{"formula": "AlGaScN₃", "sg": "No. 156", "xc": "GGA-PBEsol", "static k value": 38}
{"formula": "β-Li3N", "sg": "P63/mmc", "case": "+3% uniaxial strain along [1-100]", "xc": "PBE+D4", "atomic volume [Å^3/atom]": 9, "experimental value": "unstrained Li3N (P6/mmm): volume 11.36 Å³/atom (diffraction)"}
{"formula": "GaIn₂PAs₂", "sg": "No. 119", "xc": "SevenNet-0 (machine-learned potential)", "VRH shear modulus G [GPa]": 23.37, "Young's modulus (Voigt–Reuss–Hill average) [GPa]": 61.03, "C11 [GPa]": 87.46, "C12 [GPa]": 30.73, "C13 [GPa]": 39.42, "C33 [GPa]": 77.87}
{"formula": "HfTi2CN2", "sg": "P-3m1", "xc": "r2SCAN meta-GGA", "(ρλ)_ab [10⁻¹⁶ Ω m²]": 8.200, "ρλ product along [001] [10⁻¹⁶ Ω m²]": 16.92, "ν_VRH": 0.207, "isotropic aggregate V_P [km/s]": 7.787, "polycrystalline shear wave velocity [km/s]": 4.735, "Debye characteristic temperature from elastic data [K]": 710.7}